Simulation summary

formula, symmetry, system, theory, remark, result, experiment
zinc-blende GaSb, F-43m, "As incorporated on the Ga sublattice (AsGa), site fraction 1/16", HSE06 hybrid DFT, -, computed widest gap in the density of states around EF 0.334 eV; computed HOMO-LUMO energy gap ΔEHL 0.334 eV, "undoped GaSb (zinc blende, F-43m): band gap 0.72 eV (300 K, optical absorption)"
YbAu3, Pmmn, -, r²SCAN-L, 4f levels left out, computed energy gap 0.0 eV, -
2H-SiC, P6_3mc, "Pd incorporated on the Si sublattice (PdSi), site fraction 1/24", r2SCAN meta-GGA, -, cell spin magnetic moment 2 Bohr magnetons; max. atomic spin moment ms 0.445 Bohr magnetons, -
orthorhombic Al6NbTi5, Immm, -, r²SCAN+SOC, -, "near-Fermi-level density of states (DOS, window half-width ≈ 0.4 eV) 0.727 states/eV per atom", -
orthorhombic Rh5W, Amm2, "neutral missing Rh atom (VRh) (site 5 of 5), supercell size: 36 atoms", r²SCAN+SOC, -, "near-Fermi-level density of states (DOS, window half-width ≈ 0.4 eV) 1.034 states/eV per atom", -
tetragonal Zn4BeS5, I-4m2, -, r2SCAN meta-GGA, -, cell length a 3.726 Å; c-axis lattice parameter 26.63 Å, -
TlSbO4, Cmmm, "(100) surface, 10.3 Å film", HSE06 hybrid DFT, -, computed energy gap 0.0 eV, -
monoclinic ZnCdMg4S6, P2/m, -, HSE06 hybrid DFT, -, computed widest gap in the density of states around EF 2.469 eV; computed HOMO-LUMO energy gap ΔEHL 2.469 eV, -
orthorhombic Al5Cu2CoRu, Imm2, "(0 1 0) slab, 12.3 Å thick layer", PBEsol+DMFT, -, highest long-lived on-site d-electron moment in the paramagnetic (PM) phase 0.438 Bohr magnetons; largest instantaneous d-shell magnetic moment 1.490 Bohr magnetons; quasiparticle mass enhancement 1/Z 1.339, -
tetragonal CuPdSrGe2, I-4m2, "(1 0 0) slab, 8.6 Å thick layer", HSE06 hybrid DFT, -, E_vac − EF 3.9 eV, -
rhombohedral Hg2Cd3STe4, R3m, "(11-20) slab, 9.0 Å thick layer", EV93, -, CBM depth below vacuum 3.6 eV, -
Pd3V2S8, P-3m1, "sheet, 1 layer", GW (G₀W₀@r²SCAN), -, computed minimum direct energy gap 3.567 eV, -
monoclinic PdTe5, P2/m, "Pb incorporated on the Pd sublattice (PbPd), site fraction 1/4", vdW-DF3-opt1, -, "near-Fermi-level density of states (DOS, window half-width ≈ 0.4 eV) 0.496 states/eV per atom", -
rhombohedral MoGeO2, R-3m, "(11-20) slab, 5.6 Å thick layer", r²SCAN+rVV10, -, surface energy 1.2 J/m^2, -
HfNb2Ga2, P4/mbm, "(100) surface, 10.5 Å film", DFT (PBEsol), -, surface energy 2.7 J/m^2, -
MgBi2O6, P42/mnm, "As substituting for Bi, 6.25% As", HSE06 hybrid DFT, -, computed widest gap in the density of states around EF 1.187 eV; computed HOMO-LUMO energy gap ΔEHL 1.187 eV, "MgBi2O6 (P42/mnm): optical gap 1.8 eV (at an unstated temperature, on a degenerate n-type polycrystal)"